Calculated properties

[GGA-PBEsol] Mg₂Ge₄S₃Se₃ in Cm: m_e* = 0.20 m_0
[GGA-PBEsol] Ga3AlN4 in R3m, +0.8% uniaxial strain along [11-20]: calculated minimum direct band gap = 2.056 eV [experiment: Ga3AlN4 (alloy, P63mc): band gap 3.95 eV (film, 106 nm, 300 K, spectroscopic ellipsometry)]
[SevenNet-l3i5+D3(BJ) (machine-learned potential)] Hf₂TiGeO₈ in C222: E_form = -2.92 eV per atom
[optB88-vdW] RhCu₃ in Pmm2: N(E) within ~0.2 eV of E_F = 0.698 states/eV per atom
[r²SCAN] AgCdVSO₃ in P1 (remark: without LO-TO splitting): highest phonon wavenumber at q = 0 (without LO–TO splitting) = 839 1/cm
[HSEsol] ZrNbW₂Ge₂ in P4mm: calculated bandgap energy = 0.00 eV
[r²SCAN] In₂S₂Te in I4₁md: crystal density = 4.343 g/cm3, average nearest-neighbour interatomic distance = 2.533 Å, cell parameter a = 7.625 Å, cell length c = 11.08 Å, average bond length from In to its 4 closest atoms = 2.576 Å
[GGA-PBEsol] InPS₄ in I4̄, uniaxially strained by +0.5% along [001]: calculated bandgap energy = 2.25 eV [experiment: unstrained InPS4 (I-4): band gap 3.44 eV]
[HSE] HgGa₂Se₄ in P4̄2m (remark: without LO-TO splitting): highest phonon wavenumber at q = 0 (without LO–TO splitting) = 268 1/cm
[r²SCAN] orthorhombic perovskite MgTiO₃ in Pnma: lowest zone-centre optic mode frequency (negative when imaginary) = -144.1 1/cm
[r²SCAN] CaInAlS₄ in Cmcm (remark: without LO-TO splitting): highest phonon wavenumber at q = 0 (without LO–TO splitting) = 467 1/cm
[HSE] MgSc2Cu in P4/mmm: lowest zone-centre optic mode frequency (negative when imaginary) = 134.9 1/cm
[rVV10] Al₄S₄TeSe in Cm, -4.5% (100) biaxial strain, out-of-plane dimension fixed: energy relative to the unstrained structure = 47.44 meV atom⁻¹, average of the two in-plane principal stresses (tension taken as positive) = -7.975 GPa
[PBEsol+DMFT] Sc₄TiO₄ in I4/m, fixed Sc₄TiN₄ cell: largest paramagnetic-state d-shell local moment at long times = 0.465 μB, largest unscreened (instantaneous) d-shell local moment = 1.625 μB, effective mass enhancement = 1.190
[r2SCAN+SOC] Ag₂CdGeTe₄ in I4̄2m: volume = 32.3 Å^3/atom
[optB86b-vdW] Pt₃GeSi₂ in Cm, fixed Pt₃PdSi₂ cell: N(E) within ~0.2 eV of E_F = 0.371 states/eV per atom
[HSE] RhTaO₄ in I4₁md: calculated minimum direct band gap = 2.766 eV
[rigid-ion Morse (force field)] β-Al₂TiO₅ in Cmcm, uniaxial strain ∥ [010]: +2.4%, transverse dimensions constant (remark: doubtful: it relaxed to a cell whose proportions differ from the given one's by over 8%): energy relative to the unstrained structure = 5.203 meV atom⁻¹, uniaxial tensile stress (negative in compression) = 6.577 GPa
[DD-RSH-CAM] BaAgSeF in P4/nmm: calculated minimum direct band gap = 2.820 eV
[r²SCAN] RbCdAsBr₃Cl₃ in P1 (remark: doubtful): hole effective mass (harmonic mean over directions) = 4.255 m_0
[PBEsol0] Rb₂CdZnSb₂ in P6̄m2: calculated minimum direct band gap = 1.301 eV
[GGA-PBEsol] PtGe2 in Fm-3m (remark: without LO-TO splitting): highest phonon wavenumber at q = 0 (without LO–TO splitting) = 172 1/cm
[PET-MAD-S 1.6 (machine-learned potential)] BaMgGaSn₂ in I4̄m2: Hill-averaged shear modulus G_H = 8.43 GPa, Young's modulus (Voigt–Reuss–Hill average) = 23.70 GPa, elastic constant C11 = 54.48 GPa, elastic constant C12 = 32.63 GPa, elastic constant C13 = 36.78 GPa, elastic constant C33 = 54.29 GPa
[Tersoff (force field)] Ge₃Si₂ in R3̄m, biaxial ε_∥ = +3%, (0001) plane (remark: without LO-TO splitting): highest phonon wavenumber at q = 0 (without LO–TO splitting) = 459 1/cm
[LDA (VWN)] NiIr2 in P-3m1: net spin moment = 0.00 μB/atom
[DD-RSH-CAM] GaAlN₂ in R3̄m: calculated bandgap energy = 4.31 eV
[rVV10] PtTeS in P3m1: volume = 22.1 Å^3/atom
[r²SCAN] Pb4SiGe3 in P3m1, -2.25% biaxial strain in the (10-10) plane, other dimensions held (remark: without LO-TO splitting): highest phonon wavenumber at q = 0 (without LO–TO splitting) = 352 1/cm
[GGA-PBEsol] double perovskite Sr₂AlNbO₆, biaxial ε_∥ = +1%, (001) plane: lowest zone-centre optic mode frequency (negative when imaginary) = -43.22 1/cm
[GGA-PBEsol] LaPtAl₃ in I4mm, fixed SrPtAl₃ cell: calculated bandgap energy = 0.00 eV
[r2SCAN+D3(BJ)] monoclinic InSe: largest Se–ligand distance in the first coordination shell = 2.685 Å
[GGA-PBEsol] Mo₅Cu in P4/mmm: N(E) within ~0.2 eV of E_F = 0.874 states/eV per atom, isotropically averaged Drude plasma energy = 5.118 eV, unscreened plasma energy in the basal plane = 4.919 eV, Drude plasma frequency for light polarized along c = 5.494 eV, direction-averaged resistivity scaling figure of merit (ρ_0λ) = 8.453 10⁻¹⁶ Ω m², ρ_0λ within the basal plane = 9.107 10⁻¹⁶ Ω m²